How well do first-principles methods describe K3Au5Tl (Imma)?

Volume
- calculated, DFT (PBE): 27.55 Å³/atom
- calculated, r2SCAN meta-GGA: 26.37 Å³/atom
- lab: 25.82 Å³/atom (293 K, diffraction)